First-principles data

According to BEEF-vdW, MgCoCu2B (P4/mmm, tetragonal) has a mean density of states in a window of roughly ±0.2 eV centred on E_F of 0.635 states/eV per atom.
According to MACE-MPA-0 (machine-learned potential), MgZrRuRh (P-42m, tetragonal) has a bulk modulus B_0 of 149 GPa.
At the rigid-ion Morse (force field) level, SnGeO4 (Cmmm, orthorhombic) (remark: without LO-TO splitting) shows a highest optical phonon frequency at Γ of 917 cm-1.
At the r2SCAN+rVV10 level, trirutile-type MgBi2O6 ((001)-plane biaxial strain: +2%) shows a R(589 nm) of 20.00 %, a n at 589 nm of 2.519, an optical extinction coefficient at a wavelength of 589 nm of 0.460, a n at 193 nm of 1.779 and an optical extinction coefficient at a wavelength of 193 nm of 0.638.
At the r2SCAN+rVV10 level, SnPtSe4 (C2/m, monoclinic) shows a median of the optical transition energies of 3.118 eV.
According to PBEsol, VMo2NbO8 (P2/m, monoclinic) ((100)-plane biaxial strain: +0.5%) has a mean density of states in a window of roughly ±0.4 eV centred on E_F of 0.575 states/eV per atom, an E_strained − E_unstrained of 0.414 meV per atom and an average in-plane stress (tensile positive) of 1.420 GPa.
According to PBEsol, FeZnGe2O6 (R3, rhombohedral) has a heat of formation of -1.51 eV atom⁻¹.
According to MACE-MPA-0 (machine-learned potential), FeBiO4 (I4_1/a, tetragonal) (remark: doubtful: this method may have relaxed the cell to another structure than the given one; without LO-TO splitting) has a highest optical phonon frequency at Γ of 571 cm-1.
According to M06-SX, strontium peroxide (C2/c, monoclinic) (+0.75% [010]/[001] shear strain) has a calculated minimum vertical band gap of 5.949 eV.
According to rVV10, TiFeN (P4/nmm) (spins parallel) has a mean atomic volume of 10.6 Å3/atom.
At the LDA level, Ta2WFe (P4/mmm, tetragonal) (antiferromagnetic order between adjacent (001) planes) shows a magnetic moment per atom of 0.00 μ_B/atom.
At the PBEsol+DMFT level, SrCu3Ge4O12 (Im-3, cubic) shows a calculated energy gap of 3.16 eV.
According to HSE06, NaCaIrH6 (P4/nmm, tetragonal) has a heat of formation of -0.63 eV atom⁻¹.
According to r²SCAN, BaRuN3 (Pmc21) has a mean density of states in a window of roughly ±0.2 eV centred on E_F of 0.219 states/eV per atom.
At the LDA level, Au3BiTe4 (C2/m, monoclinic) shows a mean density of states in a window of roughly ±0.2 eV centred on E_F of 0.335 states/eV per atom.
According to r²SCAN, WRu4NiAl2 (R-3m, rhombohedral) ((10-10)-plane biaxial strain: -2.4%) has a strain perpendicular to the (10-10) plane of 1.993 %.
According to PBEsol, Sr2ScTaO6 (P4/mmm, tetragonal) (+0.5% [001] uniaxial strain) has a mean atomic volume of 13.2 Å3/atom.
When SrIn2S4 (Fddd) is measured, the volume is 25.66 Å³/atom (diffraction). According to LDA, strontium indium sulfide (I422, tetragonal) has a mean atomic volume of 24.4 Å3/atom.
According to rev-vdW-DF2, In4N2PSb (R3m) has a mean density of states in a window of roughly ±0.2 eV centred on E_F of 0.206 states/eV per atom.
At the r²SCAN level, Ga5N3PAs (R3m, rhombohedral) shows a unit cell dimension a of 3.473 Å, a cell length c of 43.30 Å, a crystallographic density D_x of 5.470 g cm⁻³ and a mean nearest-neighbour (NN) spacing of 2.065 Å.
Experimentally, unstrained TaCo2Al (Fm-3m) has an ordered moment of 0.75 μB (for Co). According to BLYP, L21 TaCo2Al ((001)-plane biaxial strain: +1%) has a mean density of states in a window of roughly ±0.2 eV centred on E_F of 0.381 states/eV per atom, a mean carrier speed at the Fermi energy of 3.047 10⁵ m/s, a DOS spin polarization near E_F of 28.66 % and a highest spin magnetic moment among all atomic sites of 0.996 μB.
According to PBEsol+SOC, CsK2Cr3Te6 (C2/m, monoclinic) (FM state) has a magnetic moment per atom of 0.75 μ_B/atom.
According to SCAN, beta-bismuth oxide ((001)-plane biaxial strain: -0.5%) (remark: doubtful) has a reciprocal of the direction-averaged inverse hole effective mass of 2.534 m_e.
At the rev-vdW-DF2 level, VPt2Se3Te3 (Cm) shows a unit cell dimension a of 19.91 Å, a b of 3.825 Å, a cell length c of 5.540 Å, a crystallographic density D_x of 8.348 g cm⁻³, a mean nearest-neighbour (NN) spacing of 2.582 Å and a ∠(a, c) of the conventional cell of 90.00 degrees.